Task: estimate the RPA@r2SCAN result for monoclinic YSO (C2/m) (Cm ordered phase, 54% dissimilar pairs) (remark: doubtful: it includes the strain energy of another functional's geometry).
Answer: E − E(Cm order, 82% unlike pairs) 262.9 meV/atom

Q: What does PBEsol+SOC give for cubic MnAl (Pm$\bar{3}$m) (moments aligned ↑↑↓↓)?
A: The magnetization M is 0.0 μ_B/atom.

Q: What does r2SCAN+rVV10 give for PdPbS2Te (C2/m)?
A: The enthalpy of formation is -0.3 eV per atom.

Task: estimate the GGA-PBEsol result for tetragonal Pd$_4$FeNi$_4$ (I4/mmm).
Answer: magnetization M 0.8 μ_B/atom

Q: What does rVV10 give for VSn2S6 (R-3)?
A: The N(E) within ~0.2 eV of E$_F$ is 0.466 states/eV per atom, the arithmetic mean of the Voigt and Reuss shear moduli is 20.50 GPa, the Young's modulus (Voigt–Reuss–Hill average) is 52.69 GPa, the elastic stiffness coefficient c$_{11}$ is 117.5 GPa, the elastic stiffness coefficient c$_{12}$ is 34.86 GPa and the elastic stiffness coefficient c$_{13}$ is 23.63 GPa.

Q: What does GGA-PBEsol give for hexagonal W$_2$In$_2$C (P6$_3$/mmc)?
A: The D$_{calc}$ is 12.38 g/cm³, the average nearest-neighbor distance is 2.392 angstrom, the a-axis lattice constant is 3.131 angstrom, the lattice parameter c is 19.26 angstrom and the average nearest-neighbor distance at the 3-coordinate W site is 2.127 angstrom.

Task: estimate the GGA-PBEsol result for orthorhombic Cs$_4$Au$_2$SbP (Amm2).
Answer: calculated E$_{gap}$ 0.9 eV

Task: estimate the r2SCAN+D3(BJ)-ATM result for monoclinic Pd$_5$Ag (C2/m) (-1% isotropic strain within the (001) plane).
Answer: N(E) within ~0.2 eV of E$_F$ 1.561 states/eV per atom, energy difference ΔE with respect to the unstrained lattice 2.746 meV/atom and mean in-plane stress σ$_∥$ (positive = tensile) -3.095 GPa

Q: What does TM give for rhombohedral Cd$_7$S$_5$SeTe (R3m)?
A: The N(E) within ~0.4 eV of E$_F$ is 0.102 states/eV per atom.

Task: estimate the PET-OMat-S (machine-learned potential) result for tetragonal SiGe$_7$ (P$\bar{4}$m2) (at 3 GPa).
Answer: mean atomic volume 22 Å^3/atom

Q: What does r²SCAN give for orthorhombic Ba$_5$Bi$_4$ (Cmce) (at 0.5 GPa)?
A: The a-axis lattice constant is 18.06 angstrom, the unit-cell parameter b is 9.210 angstrom, the lattice parameter c is 9.252 angstrom, the D$_{calc}$ is 6.571 g/cm³, the average nearest-neighbor distance is 3.441 angstrom and the smallest first-neighbour distance of bismuth is 3.069 angstrom.

Task: estimate the r²SCAN result for triclinic C$_{16}$H$_4$F$_6$N$_2$S$_2$ (P$\bar{1}$) (remark: doubtful).
Answer: m$_h$* (harmonic average over directions) 5.540 m0

Q: What does HSE give for orthorhombic Sr$_2$AuSn (Amm2)?
A: The N(E) within ~0.2 eV of E$_F$ is 0.568 states/eV per atom, the ⟨v$_F$⟩ is 4.066 10⁵ m/s, the arithmetic mean of the Voigt and Reuss shear moduli is 16.73 GPa, the Young's modulus (Voigt–Reuss–Hill average) is 43.14 GPa, the isotropic Poisson ratio (VRH) is 0.289 and the polycrystalline P-wave velocity is 3.041 km s⁻¹.

Task: estimate the r2SCAN+rVV10 result for C22H10Cl4N2 (P-1).
Answer: electron effective mass m* 2.21 m0

Q: What does BEEF-vdW give for tetragonal Pd$_5$TlSb (P4/mmm)?
A: The N(E) within ~0.2 eV of E$_F$ is 0.218 states/eV per atom.

Task: estimate the MACE-MPA-0+D3(BJ) (machine-learned potential) result for rhombohedral In$_7$GaP$_5$Sb$_3$ (R3m) (+0.75% isotropic strain within the (0001) plane).
Answer: mean atomic volume 29 Å^3/atom

Task: estimate the GFN1-xTB (tight binding) result for AlB4N5 (I-4m2).
Answer: elastic stiffness coefficient c$_{33}$ 547.3 GPa, elastic stiffness coefficient c$_{44}$ 226.1 GPa, isotropic Poisson ratio (VRH) 0.201, estimated Vickers hardness (empirical correlation) 33.59 GPa, polycrystalline P-wave velocity 13.27 km s⁻¹ and polycrystalline transverse sound velocity 8.120 km s⁻¹

Task: estimate the GGA-PBEsol result for orthorhombic Nb$_2$Pd$_2$GeSi (Pmc2$_1$).
Answer: Θ$_D$ (elastic) 401.1 K

Q: What does GGA-PBEsol give for monoclinic MgZn$_3$O$_4$ (Pm) (remark: without LO-TO splitting)?
A: The highest-frequency Γ mode without LO–TO splitting is 546 cm-1.

Q: What does Stillinger-Weber (force field) give for trigonal Hg$_3$ZnS$_2$Te$_2$ (P3m1)?
A: The mean atomic volume is 28 Å^3/atom.

Task: estimate the LDA+SOC result for hexagonal Ta$_3$RhFe$_2$Al$_3$ (P$\bar{6}$2m) (same cell size and shape as Hf$_3$RhFe$_2$Al$_3$).
Answer: N(E) within ~0.2 eV of E$_F$ 0.665 states/eV per atom, maximum local spin moment 0.184 μB and maximum absolute m$_{orb}$ over all atomic sites 0.014 μB

Q: What does HSE give for trigonal Ti$_2$NiF$_9$ (P$\bar{3}$m1) (remark: doubtful)?
A: The enthalpy of formation is -3.3 eV per atom.

Q: What does r²SCAN give for monoclinic Ta$_2$Fe$_3$Ni$_4$ (C2/m)?
A: The N(E) within ~0.2 eV of E$_F$ is 0.690 states/eV per atom, the spin polarization ratio near the Fermi energy is -42.21 % and the maximum local spin moment is 2.640 μB.

Task: estimate the r2SCAN-L result for rhombohedral MgVO$_3$ (R$\bar{3}$) (magnetic moments reversed on every other (10$\bar{1}$0) plane).
Answer: magnetization M 0.0 μ_B/atom

Q: What does r²SCAN give for monoclinic PtCoNi$_2$B$_4$ (Pm)?
A: The N(E) within ~0.2 eV of E$_F$ is 0.469 states/eV per atom.

Task: estimate the GGA-PBEsol result for β-MgMoO$_4$ ([100] axis strained uniaxially by +3%).
Answer: mean atomic volume 14 Å^3/atom
Experimentally, unstrained MgMoO4 (C2/m) has a volume of 13.23 Å³/atom (293 K, diffraction).

Q: What does HSEsol give for orthorhombic Cs$_2$CuMnI$_5$Cl (Fmm2) (120° spin spiral)?
A: The magnetization M is 0.0 μ_B/atom.

Q: What does rVV10 give for C14H18Ag2Cl4N2 (C2/m)?
A: The enthalpy of formation is -0.2 eV per atom.

Task: estimate the MACE-MPA-0 (machine-learned potential) result for monoclinic Ca$_2$LuSbO$_6$ (C2/m) (remark: without LO-TO splitting).
Answer: highest-frequency Γ mode without LO–TO splitting 716 cm-1

Task: estimate the r2SCAN+SOC result for Pb4MgS2Se3 (R-3m).
Answer: enthalpy of formation -0.7 eV per atom

Q: What does r²SCAN give for tetragonal CoTi$_3$Cu$_4$ (P4mm) (same cell size and shape as CoNi$_3$Cu$_4$)?
A: The N(E) within ~0.2 eV of E$_F$ is 0.876 states/eV per atom.

Q: What does Stillinger-Weber (force field) give for tetragonal Hg$_2$Zn$_5$Te$_7$ (I$\bar{4}$m2)?
A: The arithmetic mean of the Voigt and Reuss shear moduli is 18.07 GPa, the Young's modulus (Voigt–Reuss–Hill average) is 48.24 GPa, the elastic stiffness coefficient c$_{11}$ is 77.22 GPa, the elastic stiffness coefficient c$_{12}$ is 31.66 GPa, the elastic stiffness coefficient c$_{13}$ is 38.39 GPa and the elastic stiffness coefficient c$_{33}$ is 67.35 GPa.